{"compound": "LiF", "system": "under 7.5 GPa pressure", "measured": "LiF (Fm-3m) at ambient pressure: volume = 8.17 Å³/atom (diffraction)", "method": "PET-OMat-S (machine-learned potential)", "volume per atom [Å³/atom]": 7.6}
{"compound": "Cd4Se3Te", "space_group": "P3m1", "method": "PET-MAD-S 1.6 (machine-learned potential)", "volume per atom [Å³/atom]": 30.4}
{"compound": "LaBi2O4Cl", "space_group": "P4/mmm, tetragonal", "system": "strained +2.25% in shear between [110] and [001]", "method": "r²SCAN", "softest optical mode frequency at q = 0 (negative if unstable) [cm-1]": 51.89}
{"compound": "Si2GeSn", "space_group": "R3m, rhombohedral", "method": "PBEsol", "D(E) averaged from about 0.2 eV below to about 0.2 eV above EF [states/eV per atom]": 0.069}
{"compound": "alpha-Si3N4", "space_group": "P31c", "system": "-0.5% biaxial strain in the (10-10) plane", "measured": "unstrained Si3N4 (P63/m): electronic permittivity = 4", "method": "PBEsol", "softest optical mode frequency at q = 0 (negative if unstable) [cm-1]": 189.4, "orientationally averaged electronic relative permittivity εr,∞": 4.322}
{"compound": "alpha-GeSe", "space_group": "Pnma, orthorhombic", "measured": "smallest direct gap = 1.15 eV (single crystal, room-temperature absorption)", "method": "GW (G0W0 from PBEsol)", "calculated smallest direct gap [eV]": 1.174}
{"compound": "Ba2CaMoO6", "space_group": "Fm-3m, cubic", "method": "PBE", "softest optical mode frequency at q = 0 (negative if unstable) [cm-1]": -93.82, "orientationally averaged electronic relative permittivity εr,∞": 4.784, "orientationally averaged refractive index in the long-wavelength limit": 2.187, "Δn (ne − no)": 0.000}
{"compound": "Ta3NbN4", "space_group": "Pmm2", "method": "r²SCAN", "volume per atom [Å³/atom]": 10.6}